DFT results

With r2SCAN+D4, we obtain for Zn2Be2STe3 (R3m, No. 160) (remark: doubtful: it includes the strain energy of another functional's geometry) a formation energy from the elements of -0.61 eV/atom.
Calculations on NiFeScGe2 (I-4m2, No. 119) with SevenNet-0 (machine-learned potential) yield a single-crystal elastic constant C44 of 21.97 GPa, a Poisson's ratio (Voigt–Reuss–Hill average) of 0.407, a polycrystalline P-wave velocity of 4.886 km/s, an aggregate shear-wave velocity VS of 1.936 km/s and a Debye temperature derived from elastic moduli of 264.3 K.
Calculations on alpha-Al2SrO4 ((010) in-plane biaxial strain of -0.5%) with revM11 yield a calculated VBM–CBM gap of 11.45 eV. When unstrained Al2SrO4 (P21) is measured, the band gap is 6.5 eV.
With PBEsol+SOC, we obtain for Cu3SrO4 (Cmmm, No. 65) a density of states N(E) averaged over approximately EF ± 0.2 eV of 0.309 states/eV per atom, a maximum spin magnetic moment on a single atom of 0.222 Bohr magnetons and a largest single-atom μ_orb (magnitude) of 0.012 Bohr magnetons.
With DFT (PBEsol), we obtain for WP2 (I4/mcm, No. 140) a formation energy from the elements of -0.21 eV/atom.
With r2SCAN meta-GGA, we obtain for Co5Pd3 (Pmm2) a density of states N(E) averaged over approximately EF ± 0.2 eV of 0.658 states/eV per atom, a spin polarization P close to the Fermi level of -61.06 % and a maximum spin magnetic moment on a single atom of 2.077 Bohr magnetons.
With MACE-MPA-0 (machine-learned potential), we obtain for VMgBr6 (R-3, No. 148) ((0001) in-plane biaxial strain of +1.5%) a mean atomic volume of 27.9 A^3/atom.
With DFT (PBEsol), we obtain for In4NiPd2 (R-3m, No. 166) a formation energy from the elements of -0.25 eV/atom.
With HSE06 hybrid DFT, we obtain for NiMnSeS3 (Cm, No. 8) a calculated VBM–CBM gap of 0.00 eV.
Calculations on ordered Hf0.5Ti0.5Pd3 (P4/mmm, No. 123) with DFT-LDA (remark: doubtful: the average over energy may be far from the value at the Fermi level itself, and can even change the other way) yield a density of states N(E) averaged over approximately EF ± 0.4 eV of 0.699 states/eV per atom.
Calculations on Pb3GeTeSSe2 (C2/m) (on the lattice of Pb3SnTeSSe2) with DFT (PBEsol) (remark: doubtful: the gap is so narrow that the bands may be inverted) yield a hole effective mass mh* harmonically averaged over directions of 0.118 m_0.
Calculations on MoWAs2Br2 (P3m1, No. 156) with vdW-DF yield a calculated Eg (direct) of 0.893 eV.
Calculations on Pd5Cu4 (I4/mmm) with OFR2 (remark: doubtful: it includes the strain energy of another functional's geometry) yield a formation energy from the elements of -0.07 eV/atom.
With DFT (PBEsol), we obtain for Au5Mn (Pmmn, No. 59) (FM ordering) a net magnetic moment μ of 0.71 μB per atom.
With PET-OMAD-S (machine-learned potential), we obtain for Nb4CdCaO12 (C2/m, No. 12) (under uniaxial strain of -1.5% in the [010] direction, other dimensions fixed) an energy difference ΔE with respect to the unstrained lattice of 2.346 meV per atom and a uniaxial tensile stress (negative in compression) of -3.935 GPa.
Calculations on Ag7Au (C2/m) with EAM (force field) yield a mean atomic volume of 17.0 A^3/atom.
With HSE06 hybrid DFT, we obtain for CdK2SiTe4 (Fmm2, No. 42) a mean atomic volume of 33.8 A^3/atom.
With PET-OMat-S (machine-learned potential), we obtain for Ni6Sc2B (Fm-3m, No. 225) (uniaxially strained by +1.6% along [110]) a mean atomic volume of 12.1 A^3/atom.
Calculations on MgTi3Fe8 (R3m) with MACE-MPA-0 (machine-learned potential) yield a Voigt–Reuss–Hill shear modulus of 75.10 GPa, a polycrystalline Young's modulus (Hill) of 193.6 GPa, a single-crystal elastic constant C11 of 261.4 GPa, a single-crystal elastic constant C12 of 102.5 GPa, a single-crystal elastic constant C13 of 94.80 GPa and a single-crystal elastic constant C33 of 267.6 GPa.
Calculations on InAl2Ni5 (Cmmm, No. 65) with r2SCAN meta-GGA yield a density of states N(E) averaged over approximately EF ± 0.2 eV of 0.483 states/eV per atom.
With DFT (PBEsol), we obtain for Fe3Cu4 (R3) a net magnetic moment μ of 1.00 μB per atom.
With HSE06+D3, we obtain for C3H5N9 (P-1, No. 2) ((001) in-plane biaxial strain of -1%) an a-axis length of 4.839 Å, a lattice constant b of 5.821 Å, a lattice parameter c of 12.23 Å, a ρ of 1.677 g/cm3, a mean nearest-neighbour (NN) spacing of 1.186 Å and a d_min(N–first shell) of 1.018 Å.
Calculations on CdBa2Te3 (Pnma, No. 62) with r2SCAN meta-GGA yield a ρ of 5.561 g/cm3, a mean nearest-neighbour (NN) spacing of 3.064 Å, an a-axis length of 9.941 Å, a lattice constant b of 4.793 Å, a lattice parameter c of 19.30 Å and a mean distance between the Te site and its first-shell neighbors of 2.853 Å. As measured, it has a = 9.841, b = 4.75, c = 19.101 Å (293 K, diffraction, on the paper's own axes).
With HSE06 hybrid DFT, we obtain for CuSrTe2 (Cmcm, No. 63) a calculated VBM–CBM gap of 0.00 eV.
Calculations on EuPtGe3 (I4mm) with DFT (PBEsol) yield an a-axis length of 4.439 Å, a lattice parameter c of 9.951 Å, a ρ of 9.570 g/cm3 and a mean nearest-neighbour (NN) spacing of 2.610 Å. In the lab, EuPtGe3 (I4mm) shows a = 4.463, c = 10.062 Å (293 K, Guinier powder XRD).
With PET-MAD-S 1.6 (machine-learned potential), we obtain for In4GaP4Bi (R3m, No. 160) a single-crystal elastic constant C44 of 23.22 GPa, a Poisson's ratio (Voigt–Reuss–Hill average) of 0.311, a polycrystalline P-wave velocity of 4.162 km/s, an aggregate shear-wave velocity VS of 2.181 km/s and a Debye temperature derived from elastic moduli of 243.0 K.
Calculations on TaYCdSrO6 (F-43m, No. 216) (using the SrMgYTaO6 cell parameters) with SCAN+rVV10 yield a hole effective mass mh* harmonically averaged over directions of 0.557 m_0.
Calculations on Ta5VPt2 (P-4m2) (spins ferromagnetic) with HSE06 hybrid DFT yield a calculated VBM–CBM gap of 0.00 eV.
With r2SCAN meta-GGA, we obtain for Ga3Zn4AgY2 (P-4m2, No. 115) a density of states N(E) averaged over approximately EF ± 0.2 eV of 0.309 states/eV per atom, a Voigt–Reuss–Hill shear modulus of 45.66 GPa, a polycrystalline Young's modulus (Hill) of 116.8 GPa, a single-crystal elastic constant C11 of 148.4 GPa, a single-crystal elastic constant C12 of 45.75 GPa and a single-crystal elastic constant C13 of 65.43 GPa.
Calculations on Cs2SnBrCl3I2 (Amm2) with PET-OMat-S (machine-learned potential) yield a mean atomic volume of 41.2 A^3/atom.
Calculations on NiPd3Fe3Mn (Pmm2, No. 25) ((001) in-plane biaxial strain of +0.8%) with r2SCAN meta-GGA (remark: doubtful: the average over energy may be far from the value at the Fermi level itself, and can even change the other way) yield a density of states N(E) averaged over approximately EF ± 0.2 eV of 0.601 states/eV per atom.
Calculations on Ga2ZrF8 (C2/m, No. 12) with PET-MAD-S 1.6 (machine-learned potential) yield a lowest Γ-point phonon frequency excluding acoustic modes (imaginary reported as negative) of 51.89 cm⁻¹.